DFT results

When tetragonal MgAuCu₂ (I-4m2) is calculated with EAM (force field) (remark: without LO-TO splitting), the highest phonon wavenumber at q = 0 (without LO–TO splitting) is 335 cm-1.
We ran PBEsol on tetragonal TaNi (P4/nmm) ((001) in-plane biaxial strain of +1.5%, no out-of-plane cell relaxation) (remark: without LO-TO splitting) and found that its highest phonon wavenumber at q = 0 (without LO–TO splitting) is 215 cm-1.
When trigonal SrCa₂O₃ (P-3m1) (P = 3 GPa) is calculated with LDA (remark: without LO-TO splitting), the highest phonon wavenumber at q = 0 (without LO–TO splitting) is 521 cm-1.
When CaBO3 (P1) is calculated with PBEsol (remark: without LO-TO splitting), the highest phonon wavenumber at q = 0 (without LO–TO splitting) is 1425 cm-1.
When cubic K₄AuCl₃ (Pm-3m) is calculated with PET-MAD-S 1.6 (machine-learned potential) (remark: without LO-TO splitting), the highest phonon wavenumber at q = 0 (without LO–TO splitting) is 140 cm-1.
When cubic Rh₃Ir (Pm-3m) ([001] axis strained uniaxially by +3%) is calculated with PBEsol (remark: without LO-TO splitting), the highest phonon wavenumber at q = 0 (without LO–TO splitting) is 230 cm-1.
We ran HISS on tetragonal RhGe₂ (I4/mcm) (remark: without LO-TO splitting) and found that its highest phonon wavenumber at q = 0 (without LO–TO splitting) is 295 cm-1.
We ran r2SCAN on trigonal CsGaAsH (P3m1) (remark: without LO-TO splitting) and found that its highest phonon wavenumber at q = 0 (without LO–TO splitting) is 1664 cm-1.
We ran PBEsol on monoclinic MgCuGaSe₃ (Cm) (remark: without LO-TO splitting) and found that its highest phonon wavenumber at q = 0 (without LO–TO splitting) is 296 cm-1.
When wurtzite InAs (uniaxially strained by +1.6% along [0001], zero transverse strain) is calculated with r2SCAN (remark: without LO-TO splitting), the highest phonon wavenumber at q = 0 (without LO–TO splitting) is 208 cm-1. Measurements on InAs (P63mc) find a highest zone-centre phonon of 217.2 cm⁻¹ (nanostructure, 78 K, Raman scattering).
When CsLiTeCl6 (P312) is calculated with PBEsol (remark: without LO-TO splitting), the highest phonon wavenumber at q = 0 (without LO–TO splitting) is 304 cm-1.
We ran HSEsol on tetragonal Sc₃RuAg₂ (P4/mmm) ([001] axis strained uniaxially by +2%) (remark: without LO-TO splitting) and found that its highest phonon wavenumber at q = 0 (without LO–TO splitting) is 307 cm-1.